DFT results

Calculations on TiPtSi (F-43m) with PBEsol yield a frequency of the lowest Γ-point optical mode (negative values denote imaginary frequencies) of 258.2 cm⁻¹, a directionally averaged lattice thermal conductivity κL at 300 K of 31.08 W m⁻¹ K⁻¹ and a directionally averaged lattice thermal conductivity at 300 K without isotope scattering of 32.53 W m⁻¹ K⁻¹.
Calculations on γ-AlTi (P4/mmm) with r²SCAN yield a volume of 16.1 Å^3/atom.
With PBEsol, we obtain for zinc-blende GaAs (F-43m) (-4.5% biaxial strain in the (111) plane) a hole effective mass mh* harmonically averaged over directions of 0.093 m_0, a G_Hill of 44.60 GPa, a Young's modulus (Voigt–Reuss–Hill average) of 115.4 GPa, a strain energy of 52.59 meV per atom and a mean in-plane normal stress in the tension-positive convention of -8.576 GPa. In the lab, unstrained GaAs (F-43m) shows a hole mass of 0.5 m_e (averaged) and a shear modulus of 46.6 GPa. In the lab, unstrained GaAs (zincblende, F-43m) shows a Young's modulus of 120.4 GPa (isotropic polycrystal average).
With PET-OMat-S (machine-learned potential), we obtain for AlNbC2 (P3m1) (remark: doubtful) a bulk elastic modulus of 195 GPa.
With WC, we obtain for gahnite (Al2O4Zn) a calculated minimum direct band gap of 3.957 eV.
With Stillinger-Weber (force field), we obtain for Cd2S2SeZn (I-4m2) a volume of 23.9 Å^3/atom.
Calculations on rock-salt CaSe (at 1 GPa) with PBEsol yield an average electron effective mass of 0.36 m_0.
Calculations on CsAu3Te2 (P-3m1) with WC yield a calculated VBM–CBM gap of 2.03 eV.
Calculations on rutile-type O2Ru (+1.5% uniaxial strain along [110]) with r²SCAN yield a calculated VBM–CBM gap of 0.00 eV. In experiments on unstrained O2Ru (rutile, P42/mnm), the band gap is 0 eV (metallic, no gap).
With PET-OMat-S (machine-learned potential), we obtain for InN2Sc (P3m1) a frequency of the lowest Γ-point optical mode (negative values denote imaginary frequencies) of 121.3 cm⁻¹, a directionally averaged lattice thermal conductivity κL at 300 K of 59.75 W m⁻¹ K⁻¹, a lattice thermal conductivity κ⊥ (normal to c) at 300 K of 67.35 W m⁻¹ K⁻¹, a c-axis lattice thermal conductivity at 300 K of 44.55 W m⁻¹ K⁻¹ and a directionally averaged lattice thermal conductivity at 300 K without isotope scattering of 60.03 W m⁻¹ K⁻¹.
Calculations on LaNi2P2 (I4/mmm) with PBEsol yield a DOS within ~0.2 eV of EF of 0.367 states/eV per atom, a polarization-averaged intraband plasma energy of 4.051 eV, a bare in-plane plasma frequency ωp,ab of 3.857 eV, an ωp ∥ c of 4.415 eV, a direction-averaged ρλ of 14.94 10⁻¹⁶ Ω m² and an in-plane ρ0 × λ (⊥ c) of 16.58 10⁻¹⁶ Ω m².
Calculations on InAl3P4 (P-4m2) with PET-OMat-S (machine-learned potential) yield a volume of 22.1 Å^3/atom.
With PBE0, we obtain for calcite-type BO3Sc a calculated minimum direct band gap of 7.131 eV.
Calculations on CsAu (Pm-3m) with LDA yield a Voigt-Reuss-Hill Poisson ratio ν_VRH of 0.311, a vL (polycrystal) of 2.019 km/s, a vt (polycrystal) of 1.058 km/s and a Debye temperature (elastic) of 109.5 K. In the lab, it shows a Debye temperature of 72 K (CsCl type, from Moessbauer data, at 1 bar, Au-197 Moessbauer).
Calculations on cubic SZn with PBE (remark: without LO-TO splitting) yield a highest Γ-point phonon frequency of 263 cm⁻¹. In experiments on it, the highest zone-centre phonon is 277.5 cm⁻¹ (16 K, Raman scattering).
Calculations on diamond cubic Si (Fd-3m) (at 6 GPa) with PET-OMAD-S (machine-learned potential) yield a vL (polycrystal) of 8.557 km/s, a vt (polycrystal) of 4.551 km/s and a Debye temperature (elastic) of 568.5 K. Experiment gives Si (Fd-3m) at ambient pressure a longitudinal speed of sound of 8.4 km/s (298 K), a transverse speed of sound of 5.34 km/s and a Debye temperature of 645 K (compiled low-temperature limit).
Calculations on KNa2CuO2 (I4mm) (at 12 GPa) with HSE06 yield a calculated minimum direct band gap of 3.926 eV.
With LDA, we obtain for A15 V3Si (Pm-3n) a volume of 12.3 Å^3/atom. In the lab, it shows a volume of 13.24 Å³/atom (diffraction).
With PBEsol, we obtain for GaIn3P4 (P-43m) a theoretical density of 4.657 g/cm^3, an average nearest-neighbour interatomic distance of 2.443 Å, a lattice parameter along the a axis of 5.767 Å, an In–neighbour distance averaged over the 4 closest atoms of 2.536 Å and a Ga–neighbour distance averaged over the 4 closest atoms of 2.387 Å.
With PBEsol, we obtain for C (Fd-3m) (-0.8% uniaxial strain along [001]) (remark: without LO-TO splitting) a highest Γ-point phonon frequency of 1322 cm⁻¹. When unstrained C (diamond, Fd-3m) is measured, the highest zone-centre phonon is 1331 cm⁻¹ (Raman).
Calculations on In2S3 (R-3c) with PET-OMAD-S (machine-learned potential) yield a stiffness matrix element C44 of 19.92 GPa, a Voigt-Reuss-Hill Poisson ratio ν_VRH of 0.357, a vL (polycrystal) of 4.717 km/s, a vt (polycrystal) of 2.222 km/s and a Debye temperature (elastic) of 265.8 K.
Calculations on B2NP (P3m1) (+0.8% uniaxial strain along [1-100]) with GFN1-xTB (tight binding) yield a calculated minimum direct band gap of 1.054 eV.
Calculations on AgAlCuIr (P3m1) with r²SCAN yield a DOS within ~0.2 eV of EF of 0.381 states/eV per atom, an average electron speed at the Fermi level of 7.075 10⁵ m/s, a G_Hill of 66.76 GPa, a Young's modulus (Voigt–Reuss–Hill average) of 176.1 GPa, a stiffness matrix element C11 of 277.4 GPa and a stiffness matrix element C12 of 117.7 GPa.
Calculations on ZrTaC2 (P-6m2) with PBEsol yield a DOS within ~0.2 eV of EF of 0.513 states/eV per atom, an average electron speed at the Fermi level of 4.378 10⁵ m/s, a polarization-averaged intraband plasma energy of 5.449 eV, a bare in-plane plasma frequency ωp,ab of 5.010 eV, an ωp ∥ c of 6.233 eV and a direction-averaged ρλ of 8.948 10⁻¹⁶ Ω m².
Calculations on strontiofluorite (F2Sr) (at 6 GPa) with PBEsol yield a Voigt-Reuss-Hill Poisson ratio ν_VRH of 0.333, a vL (polycrystal) of 5.660 km/s, a vt (polycrystal) of 2.832 km/s and a Debye temperature (elastic) of 385.0 K. Experimentally, F2Sr (Fm-3m) at ambient pressure has a Poisson's ratio of 0.29. Experimentally, F2Sr (cubic, Fm-3m) at ambient pressure has a Debye temperature of 378 K (single crystal). Experimentally, F2Sr (fluorite, Fm-3m) at ambient pressure has a longitudinal speed of sound of 5.208 km/s (300 K, Hill average of single-crystal constants, ultrasonic pulse) and a transverse speed of sound of 2.857 km/s (298 K, Hill average of single-crystal constants, ultrasonic pulse).
With PET-OMAD-S (machine-learned potential), we obtain for GeMg8Pb3 (Pm-3m) a G_Hill of 26.67 GPa, a Young's modulus (Voigt–Reuss–Hill average) of 63.87 GPa, a highest Gamma-point phonon wavenumber of the calculated cell of 270.7 cm⁻¹, a mixing enthalpy with respect to Fm-3m Mg2Pb and Fm-3m Mg2Ge of 13.79 meV per atom, a Voigt-Reuss-Hill Poisson ratio ν_VRH of 0.197 and a vL (polycrystal) of 3.808 km/s.
Calculations on HfTi3Ni4Sn4 (P-43m) with SCAN (remark: doubtful: it includes the strain energy of another functional's geometry) yield a formation enthalpy of -0.68 eV atom⁻¹.
With PBEsol, we obtain for B3 BeTe (+2.4% biaxial strain in the (110) plane) a frequency of the lowest Γ-point optical mode (negative values denote imaginary frequencies) of 438.4 cm⁻¹, a directionally averaged lattice thermal conductivity κL at 300 K of 66.16 W m⁻¹ K⁻¹ and a directionally averaged lattice thermal conductivity at 300 K without isotope scattering of 120.2 W m⁻¹ K⁻¹.
Calculations on rock-salt CaS (Fm-3m) with r²SCAN yield a calculated VBM–CBM gap of 2.81 eV. In experiments on it, the band gap is 4.4 eV.
With PET-OMat-S (machine-learned potential), we obtain for TiMoN (I41md) a frequency of the lowest Γ-point optical mode (negative values denote imaginary frequencies) of 121.3 cm⁻¹.
Calculations on HfN2Ti (R3m) (on the lattice of HfZrN2) with r²SCAN yield an in-plane ρ0 × λ (⊥ c) of 13.42 10⁻¹⁶ Ω m² and a c-axis resistivity–mean free path product of 14.65 10⁻¹⁶ Ω m².
Calculations on alpha-ThSi2-type Si2Sr with PBE yield a DOS within ~0.2 eV of EF of 0.294 states/eV per atom.